Benchmark for MgBe2As2 (P-3m1)

Lattice constant a
- calculated, LDA: 3.736 Å
- calculated, HSE: 3.769 Å
- calculated, GGA-PBEsol: 3.767 Å
- calculated, r²SCAN: 3.779 Å
- expt.: 3.781 Å (Guinier powder X-ray diffraction)

Lattice constant c
- calculated, LDA: 6.341 Å
- calculated, HSE: 6.408 Å
- calculated, r²SCAN: 6.415 Å
- calculated, GGA-PBEsol: 6.397 Å
- expt.: 6.436 Å (Guinier X-ray powder diffraction)